B2 VRu in Pm-3m; DFT-PBEsol; lattice constant a: 2.971 Å; density: 9.629 g/cm³; mean distance to the nearest neighbour: 2.573 Å; mean distance from V to its 8 nearest neighbours: 2.573 Å [observed: a = 3.003 Å (polycrystal, X-ray diffraction)]
Mn3NPt in P-4m2, no. 115; MS-B86bl; volume: 12.1 Å³ per atom [observed: Mn3NPt (Pm-3m): volume = 12.53 Å³/atom (diffraction)]
Al2BIn3Sb6 in Pmm2, no. 25; SevenNet-0 (machine-learned potential) (remark: without LO-TO splitting); highest zone-center phonon frequency: 502 cm⁻¹
BaSn3Te4 in Cmmm, no. 65; DFT-PBEsol; lowest optical phonon at the zone centre (negative if imaginary): -43.86 cm⁻¹
Cd7MgS8 in P3m1, no. 156; hybrid DFT (HSE06); computed smallest direct gap: 2.431 eV; hole mass (harmonic mean over directions): 0.454 m_e
AuLuSi in P6_3mc, no. 186; DFT-PBEsol; density of states within about 0.2 eV of the Fermi level: 0.242 states/eV per atom; shear modulus (Hill average): 59.43 GPa; Young's modulus (Hill average): 152.7 GPa; elastic constant C11: 216.3 GPa; elastic constant C12: 109.0 GPa; elastic constant C13: 78.19 GPa
Ag8SF6 in R-3; DFT (r2SCAN); volume: 15.9 Å³ per atom
Br6LaRb3 in C2/m, no. 12, lattice parameters set to Rb3LaCl6 values; DFT-PBEsol (remark: without LO-TO splitting); highest zone-center phonon frequency: 193 cm⁻¹
HgMg2O3 in I4/mmm, no. 139; DFT-PBEsol; bulk modulus: 144 GPa
HfZr2 in P6/mmm, no. 191; DFT (LDA); volume: 21.2 Å³ per atom
TiV2MoO6 in R3, -1.2% biaxial strain in the (11-20) plane; DFT (r2SCAN) (remark: doubtful); lattice constant c: 14.13 Å; density: 5.475 g/cm³; strain normal to the (11-20) plane: 1.917 %
SnSi7 in I-42m, at 1 GPa; PBE0; computed smallest direct gap: 1.782 eV
AsCuPdSe in P4/nmm, no. 129; DFT (r2SCAN); formation energy: -0.09 eV per atom
orthorhombic calcium titanate in Pnma, no. 62; DFT-PBEsol; static dielectric constant: 505.5 [observed: static permittivity = 170 (300 K, low-frequency dielectric measurement)]
Ag2Au4Y in I4/mmm, no. 139; PET-MAD-S 1.6 (machine-learned potential) (remark: without LO-TO splitting); highest zone-center phonon frequency: 216 cm⁻¹
AlB2-type vanadium diboride in P6/mmm, no. 191, +1.5% [0001] uniaxial strain; DFT-PBEsol; volume: 7.8 Å³ per atom [observed: unstrained VB2 (P6/mmm): volume = 7.82 Å³/atom (diffraction)]